DFT results

| Formula | Symmetry | Case | Method | Remark | Result | experiment |
|---|---|---|---|---|---|---|
| LaZnN | P42/mmc | - | PBEsol | - | basal-plane ρλ 11.65 10⁻¹⁶ Ω m²; c-axis resistivity scaling figure of merit (ρ_0λ) 24.40 10⁻¹⁶ Ω m²; Poisson's ratio (Hill) 0.284; longitudinal wave velocity of the polycrystalline aggregate 4.975 km/s; polycrystalline transverse sound velocity 2.730 km/s; elastic Debye temperature θ_D 347.9 K | - |
| YCu | P63/mmc | fixed YPt cell | r²SCAN | - | magnetization M 0.20 μ_B/atom | - |
| Sc3As2S | P-3m1 | - | PBEsol | - | compression modulus 96 GPa | - |
| MgY2Al7 | P-4m2 | - | WC | doubtful: it includes the strain energy of another functional's geometry | E_form -0.24 eV atom⁻¹ | - |
| TiC | Immm | on the lattice of TiB | v2-sregTM | - | density of states within about 0.4 eV of the Fermi energy 0.159 states/eV per atom | - |
| wakefieldite (yttrium orthovanadate) | - | - | PBEsol | - | VRH shear modulus G 50.71 GPa; VRH Young's modulus 135.6 GPa; C11 248.2 GPa; C12 50.75 GPa; C13 87.22 GPa; C33 316.1 GPa | Young's modulus 133 GPa, C11 244.5 GPa (zircon, 300 K, ultrasonic), C12 48.9 GPa, C13 81.2 GPa, C33 313.7 GPa (zircon, 300 K, ultrasonic) |
| hexagonal zinc telluride | P63mc | uniaxial strain ε = -0.75% along [11-20] | Stillinger-Weber (force field) | - | energy difference ΔE with respect to the unstrained lattice 0.271 meV per atom; tension-positive uniaxial stress -0.408 GPa | - |
| SrPb5Te6 | C2/m | +1.5% equibiaxial strain in (010) | PBEsol | - | calculated bandgap 1.02 eV | - |
| Cu2ZnSiS2Te2 | C2 | -0.75% equibiaxial strain in (001) | r²SCAN | - | energy difference ΔE with respect to the unstrained lattice 0.844 meV per atom; mean in-plane normal stress in the tension-positive convention -0.832 GPa | - |
| Ta5Al | Cmmm | - | SevenNet-l3i5 (machine-learned potential) | doubtful: it relaxed to a cell whose proportions differ from the given one's by over 8% | VRH shear modulus G 26.72 GPa; VRH Young's modulus 76.57 GPa; Poisson's ratio (Hill) 0.433; longitudinal wave velocity of the polycrystalline aggregate 3.947 km/s; polycrystalline transverse sound velocity 1.361 km/s; elastic Debye temperature θ_D 176.2 K | - |
| aluminium phosphate | P21 | - | HSE06 | - | lowest q = 0 optical phonon frequency ν_opt (minus sign if imaginary) 26.73 cm⁻¹ | - |
| Ba2SnPbO6 | C2/m | uniaxial strain ε = +1% along [100] | PBEsol | without LO-TO splitting | highest phonon wavenumber at q = 0 (without LO–TO splitting) 655 cm⁻¹ | - |
| SrPb4Se4S | Immm | - | HSE06 | - | compression modulus 51 GPa | - |
| ordered Ga0.875Al0.125S | P3m1 | uniaxial strain ε = -0.5% along [11-20] | r²SCAN+D3(BJ) | - | lowest q = 0 optical phonon frequency ν_opt (minus sign if imaginary) 15.30 cm⁻¹ | - |
| CuPSe | Pmn21 | - | r²SCAN+rVV10 | - | density of states within about 0.2 eV of the Fermi energy 0.398 states/eV per atom | - |
| GaCl2I | P-1 | at 0.5 GPa | MACE-MPA-0+D3(BJ) (machine-learned potential) | - | atomic volume 31.1 Å3/atom | - |